Relaxed structures from a DFT study of interstitial N in Nb2O5 (C2/c)

They can include metastable forms and reference structures, such as a clean host or a free molecule. Learned potentials proposed many of the starting structures, and made any amorphous part.

A periodic cell (NNb20O50, charge -3), relaxed in r2SCAN with forces of up to 0.16 eV/Å left:
71
Lattice="6.3972 -7.3394 0.0298 -7.8231 -2.4465 5.3619 -4.9713 -7.3394 -5.4214" pbc="T T T"
Nb -0.533 -13.556 -4.153
O -5.196 -6.836 -4.096
Nb -3.549 -11.088 -4.036
O -1.704 -15.028 -3.363
O -1.779 -10.143 -3.394
O 2.174 -11.939 -2.87
O -4.32 -9.463 -2.942
O -0.601 -12.437 -2.673
O -7.179 -9.999 -2.51
O -0.723 -7.589 -2.538
O -3.358 -11.761 -2.045
O 3.079 -9.418 -1.958
O -3.214 -6.979 -2.005
O -5.995 -12.651 -1.403
Nb -4.257 -8.502 -1.407
Nb -1.524 -11.288 -1.3
Nb 2.054 -10.959 -1.329
O 0.258 -10.349 -1.342
Nb -7.947 -8.387 -1.27
O -6.068 -7.812 -1.333
Nb 2.188 -6.059 -1.289
Nb -1.445 -6.04 -1.283
O 0.371 -5.393 -1.266
Nb -4.148 -13.549 -1.213
O -1.975 -13.425 -0.979
O -8.843 -11.899 -0.755
O -2.485 -9.5 -0.682
O 3.943 -7.009 -0.661
O -2.498 -4.55 -0.608
O -5.464 -14.838 -0.265
O -5.016 -10.042 -0.19
O 1.411 -7.66 -0.172
O -5.001 -5.206 -0.198
O 1.413 -2.732 -0.163
N -9.531 -7.682 -0.08
O -7.929 -14.4 0.083
O -7.749 -9.592 0.102
O -1.435 -7.128 0.205
O -1.467 -2.155 0.213
O -1.358 -11.669 0.516
O -10.347 -10.154 0.634
O -3.973 -12.527 0.711
O -3.968 -7.71 0.68
O 2.392 -5.282 0.714
O -3.984 -2.826 0.681
Nb -8.545 -6.162 1.122
Nb -11.102 -8.381 1.173
O -6.789 -11.818 1.343
Nb -8.589 -11.069 1.325
Nb -5.055 -10.996 1.347
Nb -2.114 -8.707 1.284
O -6.79 -6.904 1.289
Nb -4.967 -6.192 1.339
O -0.394 -4.415 1.342
O -0.309 -9.286 1.443
Nb 1.495 -8.567 1.391
Nb -2.158 -3.648 1.398
O -3.221 -10.156 2.04
O -3.19 -5.249 2.017
O -9.548 -7.591 2.239
O -5.737 -9.499 2.516
O -5.711 -4.652 2.501
O 0.78 -7.062 2.592
O -2.185 -7.619 2.794
O -8.603 -5.23 2.863
O -4.694 -6.994 3.345
O -4.649 -2.129 3.376
Nb -2.817 -11.109 3.955
O -1.078 -10.273 4.031
Nb -2.741 -6.056 3.976
Nb -5.679 -3.668 4.042

A periodic cell (NNb20O50, charge -1), relaxed in r2SCAN with forces of up to 0.18 eV/Å left:
71
Lattice="6.3972 -7.3394 0.0298 -7.8231 -2.4465 5.3619 -4.9713 -7.3394 -5.4214" pbc="T T T"
N -5.134 -6.898 -4.153
Nb -0.721 -13.473 -4.09
Nb -3.531 -11.032 -4.053
Nb -3.469 -6.06 -4.054
O -6.049 -7.785 -3.812
O -1.715 -10.139 -3.408
O -1.962 -14.966 -3.306
O 2.191 -11.896 -2.858
O -4.226 -9.512 -2.864
O -7.103 -9.991 -2.604
O -0.672 -12.547 -2.51
O -0.675 -7.604 -2.517
O -3.196 -11.87 -2.034
O 3.147 -9.393 -2.018
O -3.178 -6.968 -2.008
Nb -4.302 -13.409 -1.392
O -6.058 -12.593 -1.399
Nb -1.426 -10.978 -1.377
O 0.358 -10.225 -1.372
Nb -7.798 -8.46 -1.415
Nb 2.152 -6.062 -1.357
Nb 2.142 -10.924 -1.32
Nb -4.219 -8.492 -1.343
Nb -1.405 -6.071 -1.334
O 0.378 -5.325 -1.328
O -5.999 -7.773 -1.244
O -2.443 -14.287 -0.7
O -8.854 -11.864 -0.748
O -2.416 -9.416 -0.691
O 3.946 -6.98 -0.682
O -2.461 -4.559 -0.697
O -4.983 -14.851 -0.246
O -4.939 -10.051 -0.216
O 1.418 -7.615 -0.205
O -4.98 -5.154 -0.211
O 1.42 -2.708 -0.159
O -1.429 -2.299 0.04
O -7.812 -9.49 0.1
O -7.79 -14.357 0.159
O -1.382 -11.937 0.17
O -1.387 -7.058 0.199
O -10.29 -10.134 0.622
O -3.929 -12.562 0.678
O -3.915 -7.678 0.682
O 2.461 -5.245 0.694
O -3.947 -2.789 0.665
O -6.76 -11.755 1.267
Nb -8.557 -11.006 1.294
Nb -4.984 -11.049 1.309
O -6.732 -6.875 1.334
Nb -8.514 -6.148 1.278
Nb -4.958 -6.134 1.324
Nb -2.131 -3.71 1.329
O -0.358 -9.34 1.387
Nb -2.116 -8.605 1.358
Nb 1.437 -8.561 1.357
O -0.346 -4.426 1.366
O -3.165 -10.131 1.992
O -9.462 -7.694 1.981
O -3.158 -5.24 1.988
O -5.69 -9.49 2.469
O 0.577 -7.032 2.496
O -5.675 -4.617 2.504
O -8.515 -5.138 2.799
O -2.137 -7.597 2.885
O -4.647 -6.969 3.371
O -4.671 -2.078 3.382
Nb -2.851 -10.972 3.988
O -1.079 -10.242 4.046
Nb -2.838 -6.052 4.041
Nb -5.672 -3.594 4.03

A periodic cell (NNb20O50, charge +1), relaxed in r2SCAN with forces of up to 0.57 eV/Å left:
71
Lattice="6.3972 -7.3394 0.0298 -7.8231 -2.4465 5.3619 -4.9713 -7.3394 -5.4214" pbc="T T T"
Nb -0.734 -13.541 -4.051
Nb -3.541 -11.036 -4.054
O -5.315 -6.923 -4.04
Nb -3.583 -6.148 -3.946
O -1.771 -10.12 -3.358
O -1.707 -14.994 -3.35
O -4.29 -9.527 -2.886
O 2.074 -12.023 -2.657
O -0.684 -12.446 -2.591
O -7.104 -10.024 -2.532
O -0.705 -7.559 -2.51
O -3.27 -11.918 -2.011
O 3.152 -9.408 -1.986
O -3.242 -6.988 -2.029
O -6.096 -12.592 -1.527
Nb -1.441 -10.973 -1.366
Nb -4.282 -8.538 -1.353
Nb -4.317 -13.406 -1.313
O 0.312 -10.198 -1.31
Nb -7.83 -8.509 -1.34
O -6.053 -7.765 -1.344
Nb 2.127 -6.062 -1.323
Nb -1.442 -6.031 -1.331
O 0.356 -5.315 -1.321
Nb 2.104 -10.916 -1.24
O -2.531 -14.349 -0.671
O -8.851 -11.917 -0.686
O -2.477 -9.435 -0.706
O 4.001 -6.908 -0.665
O -2.461 -4.502 -0.658
O -5.095 -15.359 -0.559
O -5.007 -10.055 -0.19
O 1.474 -7.556 -0.124
O -5.031 -5.115 -0.118
O 1.396 -2.695 -0.144
O -7.189 -14.409 0.029
N -5.827 -14.402 0.24
O -1.428 -11.982 0.162
O -7.818 -9.517 0.168
O -1.429 -7.049 0.163
O -1.427 -2.119 0.191
O -10.344 -10.153 0.64
O 2.618 -5.143 0.65
O -3.95 -12.576 0.674
O -3.959 -7.681 0.667
O -3.948 -2.761 0.724
O -6.779 -11.779 1.334
Nb -8.578 -11.018 1.349
Nb -5.016 -11.045 1.349
O -0.368 -9.326 1.318
Nb -2.178 -8.611 1.317
O -6.796 -6.926 1.319
Nb -5.041 -6.175 1.347
Nb -8.565 -6.129 1.313
O -0.347 -4.432 1.322
Nb -2.103 -3.63 1.33
Nb 1.371 -8.572 1.409
O -3.186 -10.143 1.998
O -9.636 -7.661 1.952
O -3.151 -5.227 1.973
O -5.698 -9.503 2.513
O 0.721 -7.016 2.519
O -5.668 -4.649 2.56
O -2.131 -7.603 2.82
O -8.546 -5.173 2.856
O -4.635 -6.982 3.373
O -4.656 -2.075 3.364
Nb -2.885 -5.946 3.836
Nb -2.889 -10.948 4.011
O -1.092 -10.274 3.976
Nb -5.705 -3.592 4.06

A periodic cell (NNb20O50, charge +5), relaxed in r2SCAN with forces of up to 0.78 eV/Å left:
71
Lattice="6.3972 -7.3394 0.0298 -7.8231 -2.4465 5.3619 -4.9713 -7.3394 -5.4214" pbc="T T T"
Nb -3.599 -11.029 -4.112
O -5.315 -6.84 -4.097
Nb -0.718 -13.481 -3.988
Nb -3.519 -6.26 -4.048
O -1.71 -10.164 -3.437
O -1.713 -15.079 -3.345
O 2.364 -11.827 -2.87
O -4.199 -9.544 -2.893
O -7.004 -10.287 -2.588
O -0.637 -12.496 -2.464
O -0.677 -7.763 -2.483
O -3.222 -11.884 -1.998
O 3.207 -9.516 -2.005
O -3.223 -6.98 -2.038
Nb -1.575 -10.822 -1.645
Nb -7.676 -8.855 -1.632
O -6.044 -7.811 -1.543
O -6.051 -12.666 -1.408
Nb -4.285 -8.489 -1.373
Nb -1.315 -6.288 -1.387
Nb -4.338 -13.384 -1.313
O 0.229 -10.201 -1.271
Nb 2.138 -6.023 -1.251
O 0.37 -5.344 -1.33
Nb 1.903 -10.996 -1.186
O -2.303 -4.484 -0.886
O -8.859 -11.878 -0.759
O -2.06 -14.114 -0.672
O -2.465 -9.479 -0.622
O 3.932 -6.944 -0.628
O -5.053 -10.038 -0.276
O -4.94 -5.267 -0.297
O 1.407 -2.741 -0.234
O -4.711 -14.912 -0.129
O 1.397 -7.591 -0.145
N -7.64 -6.133 0.048
O -1.243 -12.208 0.108
O -7.802 -9.464 0.144
O -7.787 -14.378 0.201
O -1.475 -7.084 0.246
O -1.398 -2.099 0.23
O -10.351 -10.202 0.635
O -3.964 -2.828 0.59
O -3.962 -12.479 0.724
O -4.019 -7.743 0.678
O 2.481 -5.226 0.74
O -6.875 -6.792 0.797
Nb -2.032 -3.717 1.05
Nb -8.459 -10.967 1.169
O -6.741 -11.791 1.301
Nb -5.06 -10.833 1.344
O -0.35 -4.545 1.272
O -0.354 -9.349 1.404
Nb -2.119 -8.62 1.376
Nb 1.402 -8.572 1.385
Nb -4.783 -6.106 1.396
O -3.155 -5.256 1.86
O -9.447 -7.858 2.005
O -3.191 -10.145 2.074
Nb -9.863 -6.046 2.337
O -5.766 -4.653 2.426
O -5.741 -9.441 2.518
O 0.764 -7.081 2.607
O -2.158 -7.618 2.908
O -8.44 -5.105 3.001
O -4.677 -6.944 3.347
O -4.612 -2.128 3.35
Nb -5.687 -3.678 3.971
Nb -2.761 -10.807 4.059
O -1.012 -10.115 4.102
Nb -2.849 -6.124 4.077

A periodic cell (NNb20O50, charge -2, atomic moments summing to 0.9 μB), relaxed in r2SCAN with forces of up to 0.14 eV/Å left:
71
Lattice="6.3972 -7.3394 0.0298 -7.8231 -2.4465 5.3619 -4.9713 -7.3394 -5.4214" pbc="T T T"
Nb -0.6 -13.527 -4.082
Nb -3.538 -11.085 -4.02
O -5.226 -6.826 -4.034
O -1.716 -15.045 -3.398
O -1.764 -10.113 -3.398
O 2.143 -11.927 -2.86
O -4.299 -9.486 -2.916
O -0.672 -12.447 -2.591
O -7.158 -10.03 -2.515
O -0.717 -7.587 -2.519
O -3.282 -11.808 -2.018
O 3.104 -9.42 -1.973
O -3.228 -6.968 -1.992
O -6 -12.667 -1.392
Nb -4.287 -8.472 -1.406
O -6.081 -7.82 -1.37
Nb -4.167 -13.535 -1.263
Nb -1.495 -11.04 -1.313
Nb 2.094 -10.956 -1.317
O 0.312 -10.266 -1.341
Nb -7.946 -8.463 -1.328
Nb 2.199 -6.073 -1.298
Nb -1.429 -6.048 -1.292
O 0.378 -5.389 -1.276
O -1.959 -13.716 -0.977
O -8.843 -11.878 -0.738
O -2.459 -9.424 -0.706
O 3.958 -7.012 -0.661
O -2.482 -4.541 -0.623
O -5.463 -14.881 -0.265
O -4.98 -10.039 -0.197
O 1.411 -7.659 -0.184
N -9.548 -7.646 -0.184
O -4.996 -5.19 -0.186
O 1.423 -2.731 -0.145
O -7.92 -14.389 0.137
O -7.745 -9.562 0.13
O -1.443 -7.089 0.227
O -1.445 -2.178 0.196
O -1.4 -11.744 0.377
O -10.345 -10.108 0.629
O -3.965 -12.55 0.686
O -3.974 -7.705 0.688
O 2.408 -5.282 0.727
O -3.965 -2.826 0.681
Nb -8.556 -6.196 1.149
Nb -11.21 -8.411 1.204
O -6.777 -11.8 1.338
Nb -8.56 -11.035 1.321
Nb -5.018 -11.011 1.331
Nb -2.142 -8.636 1.334
O -6.789 -6.905 1.312
Nb -4.977 -6.175 1.35
O -0.345 -9.307 1.402
Nb 1.457 -8.596 1.366
O -0.374 -4.431 1.353
Nb -2.147 -3.684 1.389
O -3.197 -10.15 2.015
O -3.186 -5.253 2.027
O -9.584 -7.628 2.2
O -5.709 -9.502 2.509
O -5.729 -4.655 2.51
O 0.757 -7.078 2.561
O -8.6 -5.221 2.82
O -2.169 -7.614 2.854
O -4.656 -2.156 3.345
O -4.673 -6.988 3.364
Nb -2.829 -11.087 3.972
O -1.081 -10.261 4.039
Nb -2.775 -6.043 4.03
Nb -5.699 -3.67 4.051

A periodic cell (NNb20O50, atomic moments summing to 0.8 μB), relaxed in r2SCAN with forces of up to 0.35 eV/Å left:
71
Lattice="6.3972 -7.3394 0.0298 -7.8231 -2.4465 5.3619 -4.9713 -7.3394 -5.4214" pbc="T T T"
N 1.187 -14.033 -4.183
Nb -0.784 -13.476 -4.06
Nb -3.559 -11.027 -4.07
O -5.853 -7.722 -3.773
O -1.717 -10.148 -3.409
O -1.924 -15.019 -3.315
O 2.189 -11.938 -2.889
O -4.212 -9.532 -2.852
O -7.104 -10.004 -2.585
O -0.693 -12.541 -2.503
O -0.708 -7.61 -2.525
O -3.195 -11.86 -2.041
O 3.163 -9.428 -2.017
O -3.213 -6.964 -2.027
Nb -4.27 -13.365 -1.424
O -6.05 -12.636 -1.371
Nb -1.41 -10.919 -1.395
O 0.375 -10.227 -1.38
Nb -7.827 -8.483 -1.396
Nb 2.145 -6.068 -1.359
Nb 2.16 -10.966 -1.344
Nb -4.234 -8.487 -1.348
O -6.032 -7.793 -1.268
Nb -1.402 -6.094 -1.317
O 0.367 -5.339 -1.321
O -2.456 -14.289 -0.7
O -8.869 -11.85 -0.739
O -2.42 -9.406 -0.692
O 3.934 -6.984 -0.666
O -2.452 -4.559 -0.707
O -4.948 -14.912 -0.269
O -4.948 -10.061 -0.216
O 1.411 -7.623 -0.198
O -4.974 -5.172 -0.224
O 1.405 -2.703 -0.174
O -7.843 -9.503 0.131
O -1.442 -2.249 0.092
O -7.853 -14.341 0.167
O -1.376 -11.915 0.154
O -1.393 -7.063 0.221
O -10.338 -10.132 0.637
O -3.929 -12.578 0.669
O -3.921 -7.693 0.675
O 2.433 -5.242 0.694
O -3.955 -2.808 0.657
O -6.754 -11.778 1.295
Nb -4.968 -11.053 1.308
Nb -8.525 -11.043 1.294
Nb 1.433 -8.583 1.35
Nb -11.105 -8.454 1.261
O -6.726 -6.883 1.322
Nb -8.46 -6.073 1.26
Nb -4.944 -6.145 1.318
Nb -2.149 -3.702 1.336
O -0.365 -9.35 1.394
Nb -2.119 -8.605 1.377
O -0.361 -4.429 1.365
O -3.173 -10.139 1.996
O -9.436 -7.662 1.989
O -3.167 -5.241 1.991
O -5.695 -9.511 2.478
O 0.606 -7.029 2.494
O -5.693 -4.617 2.481
O -8.494 -5.124 2.81
O -2.143 -7.606 2.903
O -4.657 -6.975 3.364
O -4.68 -2.087 3.389
Nb -2.864 -10.965 4.005
Nb -5.691 -3.614 4.008
O -1.092 -10.232 4.074
Nb -2.857 -6.059 4.051

A periodic cell (NNb20O50, charge +2, atomic moments summing to 0.8 μB), relaxed in r2SCAN with forces of up to 0.53 eV/Å left:
71
Lattice="6.3972 -7.3394 0.0298 -7.8231 -2.4465 5.3619 -4.9713 -7.3394 -5.4214" pbc="T T T"
Nb -3.508 -10.997 -4.093
Nb -0.777 -13.564 -4.017
O -5.356 -6.997 -4.02
Nb -3.619 -6.238 -3.853
O -1.743 -10.113 -3.378
O -1.743 -15.031 -3.347
O -4.273 -9.506 -2.908
O -0.682 -12.461 -2.564
O 2.12 -12.058 -2.599
O -7.098 -10.041 -2.521
O -0.711 -7.564 -2.502
O -3.21 -11.835 -2.072
O 3.17 -9.406 -1.997
O -3.249 -7.001 -2.009
Nb -4.177 -13.332 -1.447
O -6.042 -12.676 -1.384
Nb -1.378 -10.93 -1.353
Nb -7.823 -8.531 -1.359
O 0.364 -10.171 -1.289
Nb -4.293 -8.582 -1.333
O -6.057 -7.778 -1.343
Nb 2.159 -6.068 -1.341
Nb -1.4 -6.03 -1.325
O 0.38 -5.316 -1.308
Nb 2.153 -10.908 -1.217
O -2.562 -14.347 -0.71
O -8.829 -11.887 -0.706
O -2.467 -9.425 -0.711
O 3.991 -6.929 -0.668
O -2.423 -4.495 -0.639
O -5.217 -15.067 -0.492
O -5.001 -10.091 -0.202
O 1.477 -7.578 -0.151
O 1.41 -2.682 -0.194
O -5.022 -5.118 -0.115
O -7.372 -14.481 0.07
O -1.481 -11.98 0.141
O -7.829 -9.5 0.176
O -1.421 -7.049 0.174
O -1.39 -2.108 0.175
N -6.111 -14.594 0.41
O -4.026 -12.645 0.648
O -10.371 -10.116 0.635
O -3.963 -7.689 0.672
O 2.605 -5.161 0.666
O -3.923 -2.773 0.728
O -6.784 -11.779 1.346
Nb -5.01 -11.078 1.349
Nb -8.56 -11.005 1.339
O -0.381 -9.341 1.318
Nb -2.18 -8.591 1.323
O -6.822 -6.914 1.291
Nb -5.065 -6.187 1.335
Nb -8.605 -6.15 1.308
Nb -2.042 -3.59 1.296
Nb 1.364 -8.605 1.367
O -0.311 -4.427 1.366
O -3.186 -10.147 1.988
O -9.637 -7.678 1.967
O -3.116 -5.209 1.967
O -5.69 -9.494 2.49
O 0.725 -7.012 2.465
O -5.662 -4.639 2.533
O -2.131 -7.596 2.839
O -8.543 -5.158 2.83
O -4.614 -6.964 3.379
O -4.668 -2.062 3.357
Nb -2.857 -5.884 3.76
Nb -2.854 -10.921 3.982
O -1.079 -10.212 3.989
Nb -5.7 -3.581 4.026

A periodic cell (NNb20O50, charge +4, atomic moments summing to 0.8 μB), relaxed in r2SCAN with forces of up to 0.95 eV/Å left:
71
Lattice="6.3972 -7.3394 0.0298 -7.8231 -2.4465 5.3619 -4.9713 -7.3394 -5.4214" pbc="T T T"
Nb -3.472 -10.991 -4.114
O -5.313 -6.902 -4.095
Nb -0.771 -13.58 -3.992
Nb -3.48 -6.496 -3.834
O -1.754 -15.067 -3.358
O -1.723 -10.151 -3.391
O 1.838 -11.87 -3.248
O -4.226 -9.456 -2.959
O -7.105 -10.062 -2.568
O -0.753 -12.554 -2.488
O -0.791 -7.577 -2.546
O -3.241 -11.863 -2.043
O 3.178 -9.45 -2.009
O -3.322 -6.946 -1.966
Nb -4.201 -13.332 -1.352
O -6.053 -12.692 -1.364
O 0.384 -10.253 -1.381
Nb -7.839 -8.558 -1.362
O -6.063 -7.819 -1.375
Nb -1.413 -10.982 -1.327
Nb -4.315 -8.642 -1.322
Nb -1.354 -6.04 -1.336
Nb 2.201 -6.038 -1.338
O 0.395 -5.314 -1.315
Nb 2.162 -10.841 -1.131
O -2.608 -14.415 -0.665
O -8.828 -11.915 -0.731
O -2.468 -9.444 -0.699
O 4.019 -6.907 -0.67
O -2.449 -4.514 -0.727
O -4.973 -5.231 -0.35
O 1.428 -2.743 -0.256
O -5.028 -10.124 -0.244
O 1.468 -7.546 -0.124
O -5.297 -14.788 0.067
O -1.453 -11.999 0.174
O -7.829 -9.559 0.154
O -1.423 -7.04 0.197
O -1.417 -2.104 0.167
O -7.446 -14.196 0.416
O -10.347 -10.196 0.553
O -3.99 -2.792 0.609
O -3.951 -12.577 0.676
O -3.959 -7.72 0.672
O 2.623 -5.171 0.67
N -6.227 -14.11 0.847
O -6.812 -6.929 1.243
Nb -5.065 -6.195 1.21
Nb -8.475 -11.086 1.322
O -0.379 -9.355 1.281
Nb -2.144 -8.556 1.325
Nb -8.604 -6.172 1.34
Nb -1.996 -3.609 1.267
O -6.713 -11.741 1.42
Nb -4.935 -11.008 1.374
Nb 1.331 -8.526 1.405
O -0.291 -4.428 1.366
O -3.109 -5.224 1.935
O -3.156 -10.14 2.007
O -9.688 -7.7 2.006
O -5.651 -4.646 2.375
O -5.663 -9.48 2.5
O 0.647 -7.085 2.583
O -2.121 -7.653 2.927
O -8.527 -5.174 2.853
O -4.624 -6.951 3.328
O -4.651 -2.127 3.323
Nb -2.85 -5.922 3.708
Nb -5.654 -3.685 3.925
Nb -2.791 -10.888 3.985
O -1.018 -10.23 4.005

A periodic cell (NNb20O50, charge +3), relaxed in r2SCAN with forces of up to 0.67 eV/Å left:
71
Lattice="6.3972 -7.3394 0.0298 -7.8231 -2.4465 5.3619 -4.9713 -7.3394 -5.4214" pbc="T T T"
Nb -0.679 -13.795 -4.438
O -5.284 -7.114 -4.235
Nb -3.451 -11.089 -4.054
Nb -3.485 -6.313 -4.139
O -1.723 -15.016 -3.384
O -1.659 -10.253 -3.338
N 0.402 -12.583 -2.943
O -4.2 -9.553 -2.873
O 1.558 -12.097 -2.805
O -7.099 -10.081 -2.547
O -0.796 -7.622 -2.538
O -3.334 -6.932 -2.057
O -0.45 -12.562 -2.037
O -3.129 -11.912 -1.968
O 3.124 -9.533 -2.037
O -6.06 -12.654 -1.363
Nb -7.855 -8.59 -1.379
Nb -4.341 -8.521 -1.382
O -6.09 -7.784 -1.416
Nb 2.029 -6.051 -1.366
O 0.27 -5.357 -1.398
Nb -4.307 -13.358 -1.273
O 0.329 -10.213 -1.308
Nb -1.532 -6.1 -1.345
Nb -1.545 -10.847 -1.204
Nb 2.1 -10.769 -0.977
O 3.983 -7.067 -0.788
O -2.464 -14.347 -0.675
O -8.854 -11.88 -0.715
O -2.482 -9.326 -0.657
O -2.53 -4.536 -0.68
O -4.995 -14.966 -0.183
O -4.989 -10.072 -0.22
O 1.433 -7.599 -0.16
O -5 -5.183 -0.204
O 1.456 -2.777 -0.166
O -7.849 -14.458 0.093
O -7.825 -9.547 0.168
O -1.475 -7.034 0.208
O -1.473 -2.232 0.159
O -1.511 -11.894 0.289
O -10.33 -10.22 0.596
O -3.978 -12.607 0.67
O -3.978 -7.728 0.68
O 2.51 -5.315 0.698
O -4.007 -2.769 0.75
Nb -8.547 -6.26 1.236
O -6.744 -11.841 1.346
Nb -8.493 -11.117 1.334
Nb -4.982 -11.031 1.337
O -0.399 -9.311 1.325
O -6.783 -6.947 1.286
Nb -4.987 -6.186 1.321
Nb -2.194 -8.589 1.395
O -0.29 -4.471 1.407
Nb -2.05 -3.774 1.371
Nb 1.309 -8.457 1.455
O -3.179 -10.191 2.007
O -9.739 -7.661 1.977
O -3.174 -5.269 1.988
O -5.733 -9.543 2.498
O -5.713 -4.66 2.46
O 0.668 -7.011 2.559
O -8.507 -5.298 2.846
O -2.124 -7.615 2.914
O -4.689 -7.002 3.365
O -4.679 -2.09 3.358
Nb -2.76 -11.171 3.925
O -1.059 -10.303 4.012
Nb -2.886 -6.074 4.02
Nb -5.667 -3.682 3.984

A periodic cell (NNb20O50, charge +2, atomic moments summing to 0.8 μB), relaxed in r2SCAN with forces of up to 0.95 eV/Å left:
71
Lattice="6.3972 -7.3394 0.0298 -7.8231 -2.4465 5.3619 -4.9713 -7.3394 -5.4214" pbc="T T T"
O -5.398 -6.912 -4.163
Nb -3.621 -11.04 -4.11
Nb -3.65 -6.197 -4.099
Nb -0.765 -13.42 -4.048
O -1.704 -15.019 -3.389
O -1.729 -10.126 -3.431
O 2.092 -11.999 -2.89
O -4.255 -9.533 -2.902
O -7.059 -10.099 -2.594
O -0.751 -7.642 -2.529
O -0.7 -12.539 -2.436
O -3.235 -11.857 -2.056
O 3.233 -9.518 -2.05
O -3.259 -7.006 -2.053
Nb -1.435 -10.834 -1.614
Nb -7.762 -8.629 -1.538
Nb -4.327 -13.362 -1.419
O -6.095 -12.668 -1.447
Nb 2.135 -11.008 -1.359
Nb -4.272 -8.532 -1.359
O -6.035 -7.787 -1.398
Nb 2.056 -6.071 -1.393
O 0.29 -5.327 -1.369
O 0.346 -10.235 -1.344
Nb -1.457 -6.164 -1.324
O -2.392 -14.293 -0.776
O -8.856 -11.858 -0.748
O -2.439 -9.476 -0.673
O -2.489 -4.583 -0.717
O 3.923 -6.968 -0.644
O -4.934 -14.939 -0.206
O -5.004 -10.087 -0.225
O 1.448 -7.58 -0.213
O -5.005 -5.186 -0.223
O 1.397 -2.707 -0.215
O -7.838 -9.418 0.147
O -1.409 -2.249 0.058
O -7.817 -14.365 0.171
O -1.383 -11.885 0.243
O -1.477 -7.096 0.22
O -3.936 -12.604 0.605
O -10.378 -10.144 0.609
O -3.929 -2.812 0.632
O -3.948 -7.721 0.655
O 2.446 -5.221 0.703
Nb -8.627 -6.476 1.052
Nb -8.518 -10.952 1.218
Nb -2.173 -3.77 1.246
O -6.794 -11.792 1.291
Nb -4.999 -11.08 1.305
O -0.287 -9.144 1.305
Nb 1.476 -8.565 1.328
O -6.801 -6.894 1.329
Nb -4.977 -6.18 1.307
O -0.387 -4.488 1.281
N -1.479 -11.249 1.387
Nb -2.158 -8.671 1.382
O -9.602 -7.725 2.014
O -3.174 -5.28 1.951
O -3.422 -10.02 2.091
O -1.977 -12.157 2.312
O -5.842 -9.553 2.486
O 0.75 -7.037 2.506
O -5.645 -4.642 2.483
O -2.139 -7.648 2.885
O -4.664 -7 3.344
O -4.647 -2.082 3.341
O -1.106 -10.253 3.941
Nb -2.94 -10.897 4.022
Nb -2.907 -6.09 4.023
Nb -5.711 -3.613 3.992

A periodic cell (NNb20O50, charge -3), relaxed in r2SCAN with forces of up to 0.17 eV/Å left:
71
Lattice="6.3972 -7.3394 0.0298 -7.8231 -2.4465 5.3619 -4.9713 -7.3394 -5.4214" pbc="T T T"
Nb -0.634 -13.522 -4.051
Nb -3.552 -11.113 -4.106
O -5.238 -6.749 -4.072
O -1.672 -15.059 -3.416
O -1.775 -10.161 -3.397
O -4.263 -9.561 -2.855
O 1.986 -12.011 -2.675
O -0.748 -12.528 -2.509
O -7.069 -10.088 -2.547
O -0.684 -7.692 -2.44
O -3.246 -11.986 -2.246
O 3.1 -9.459 -1.977
O -3.224 -6.996 -2.006
O -6.036 -12.681 -1.372
Nb -7.768 -8.575 -1.387
Nb -4.228 -8.53 -1.354
O -6.015 -7.781 -1.384
Nb 2.125 -6.169 -1.364
O 0.195 -10.299 -1.315
Nb -1.456 -6.07 -1.344
O 0.364 -5.402 -1.302
Nb -1.653 -11.184 -1.237
Nb 1.942 -10.933 -1.178
Nb -4.281 -13.416 -1.143
O -2.399 -14.338 -0.747
O -8.85 -11.88 -0.729
O -2.454 -9.454 -0.672
O 3.962 -6.979 -0.657
O -2.43 -4.532 -0.684
O -5.033 -15.278 -0.565
O 1.444 -7.658 -0.179
O 1.414 -2.674 -0.166
O -5.038 -10.055 -0.147
O -4.917 -5.196 -0.104
O -3.276 -11.884 0.047
O -7.817 -14.374 0.158
O -7.791 -9.52 0.152
O -1.447 -7.086 0.198
O -1.434 -2.157 0.199
O -0.989 -12.071 0.254
O -10.303 -10.088 0.629
O 2.471 -5.257 0.635
O -3.983 -7.711 0.721
O -3.964 -2.804 0.705
N -4.438 -13.482 0.959
Nb -8.687 -6.048 1.182
O -6.775 -11.754 1.285
Nb -4.921 -11.234 1.272
Nb -11.278 -8.203 1.261
O -0.392 -4.422 1.292
Nb -2.21 -3.748 1.33
Nb -8.612 -11.051 1.362
O -0.373 -9.332 1.388
Nb -2.174 -8.611 1.358
O -6.835 -6.957 1.384
Nb -5.119 -6.217 1.422
Nb 1.364 -8.478 1.48
O -3.21 -10.147 2.011
O -9.418 -7.839 2.017
O -3.162 -5.267 2.036
O -5.66 -9.621 2.489
O 0.732 -7.047 2.537
O -5.669 -4.638 2.599
O -8.62 -5.176 2.788
O -2.149 -7.617 2.887
O -4.611 -2.095 3.35
O -4.666 -7.015 3.371
Nb -2.94 -11.027 4.032
O -1.142 -10.301 3.983
Nb -2.882 -6.056 4.037
Nb -5.733 -3.543 4.107
